In the lab, GaAl3O6 (alloy, R-3c) shows a band gap of 7.88 eV (film, XPS energy-loss onset). At the HSE06@PBE level, rhombohedral GaAl$_{3}$O$_{6}$ in R$\bar{3}$, #148 (ordered R$\bar{3}$ structure with 50% unlike-atom pairs) shows a theoretical band-gap energy of 6.72 eV.
At the PBE level, BaTeO4 in F-43m (remark: without LO-TO splitting) shows a top zone-centre optical mode of 746 cm⁻¹.
At the PET-OMAD-S (machine-learned potential) level, trigonal TiW$_{3}$C$_{2}$N$_{2}$ in P3m1, #156 (+0.8% axial strain in the [1$\bar{1}$00] direction) shows a strain energy per atom of 0.986 meV atom⁻¹ and a longitudinal stress in uniaxial tension (+) or compression (−) of 3.905 GPa.
At the PBEsol level, monoclinic MgSe$_{2}$O$_{5}$ in C2/c, #15 (-1.2% axial strain in the [001] direction) shows a longest center-to-vertex distance in the Mg coordination polyhedron of 2.126 Å and an average transverse strain of 0.242 %.
According to r²SCAN, Hg4TeSe2S in P-42m (remark: without LO-TO splitting) has a top zone-centre optical mode of 224 cm⁻¹.
At the HSE06@PBE level, orthorhombic Mg$_{2}$SSe in Pmn2$_{1}$, #31 shows a theoretical band-gap energy of 3.55 eV.
According to PBE, tetragonal Fe$_{2}$Co$_{3}$Pt$_{3}$ in P$\bar{4}$m2, #115 (under biaxial strain of +1.6% in the (001) plane, other dimensions fixed) has a mean distance to the closest neighbouring atom of 2.632 Å, a minimum first-shell coordination distance d$_{min}$ of Fe of 2.613 Å and a longest center-to-vertex distance in the Fe coordination polyhedron of 2.726 Å.
At the PBEsol level, orthorhombic Ag$_{2}$S in Cmcm, #63 shows a longest center-to-vertex distance in the S coordination polyhedron of 2.636 Å.
At the PBEsol level, orthorhombic Sn$_{3}$Zr$_{2}$TiO$_{9}$ in Amm2, #38 (remark: doubtful) shows an effective mass of electrons of 0.37 mₑ.
According to PET-MAD-S 1.6 (machine-learned potential), rhombohedral BaSrF$_{2}$I$_{2}$ in R$\bar{3}$m, #166 has a ΔE$_{f}$ of -2.94 eV/atom.
At the PBEsol level, orthorhombic GaAlNAs in Pmc2$_{1}$, #26 shows an average volume per atom of 16.0 Å^3/atom.
In the lab, SrTiN2 (P4/nmm) shows a band gap of 1.63 eV (polycrystal, optical absorption edge). At the revTPSS level, tetragonal SrTiN$_{2}$ in P4/nmm, #129 shows a theoretical band-gap energy of 0.84 eV.
According to PBEsol, rhombohedral PtPd$_{4}$ in R$\bar{3}$m, #166 (+2% axial strain in the [0001] direction) has an average volume per atom of 14.7 Å^3/atom.
According to GLLB-SC, triclinic Zr$_{2}$Br$_{5}$Cl$_{3}$ in P1, #1 (under biaxial strain of -1.2% in the (010) plane) has an effective mass of electrons of 3.40 mₑ.
According to revPBE, VWO5 in I4mm (on the lattice of HfWO5) has an average DOS within approximately ±0.2 eV of the Fermi level of 0.341 states/eV per atom, a spin polarization P close to the Fermi level of 90.58 % and a highest spin moment of any atom of 0.937 Bohr magnetons.
According to SevenNet-0 (machine-learned potential), orthorhombic RuPdGeSi in Pmn2$_{1}$, #31 (remark: without LO-TO splitting) has a top zone-centre optical mode of 298 cm⁻¹.
According to PBE, hexagonal AgIn in P$\bar{6}$m2, #187 (+2.25% axial strain in the [11$\bar{2}$0] direction) has a unit cell dimension a of 3.227 Å, a c of 4.681 Å, a density of 8.597 g/cc, a mean distance to the closest neighbouring atom of 2.991 Å, a minimum first-shell coordination distance d$_{min}$ of Ag of 2.991 Å and a longest center-to-vertex distance in the Ag coordination polyhedron of 3.321 Å.
According to PBEsol, tetragonal Cs$_{6}$CoZnCl$_{10}$ in I$\bar{4}$2m, #121 (under 1.5 GPa pressure) has a total magnetic moment per atom of 0.17 μ_B/atom.
According to r2SCAN+rVV10, monoclinic AlTaO$_{4}$ in Pc, #7 has a ΔE$_{f}$ of -3.23 eV/atom.
According to r²SCAN, orthorhombic Mg$_{2}$ZnHgSTe$_{3}$ in Pmm2, #25 (under biaxial strain of -1% in the (001) plane) has an average volume per atom of 29.6 Å^3/atom.
At the PET-MAD-S 1.6 (machine-learned potential) level, TaNbN2 in P4/mmm shows a C44 of 24.15 GPa and a polycrystalline Poisson's ratio ν (Hill average) of 0.373.
According to MACE-MPA-0 (machine-learned potential), HfTaO4 in I41/a has an average volume per atom of 11.3 Å^3/atom.
At the r2SCAN+D3(BJ) level, trigonal W$_{2}$SSe$_{2}$Te in P3m1, #156 (ordered P3m1 structure with 9% unlike-atom pairs) shows a unit cell dimension a of 3.319 Å, a c of 13.16 Å, a density of 9.069 g/cc and a mean distance to the closest neighbouring atom of 2.526 Å.
According to PBE+D3(BJ), trigonal Sn$_{2}$BrI$_{3}$ in P3m1, #156 has a density of 4.993 g/cc, a mean distance to the closest neighbouring atom of 3.126 Å, a unit cell dimension a of 4.430 Å, a c of 13.66 Å and a ⟨d$_{NN}$⟩ (Sn site, 6-fold coordination) of 3.141 Å.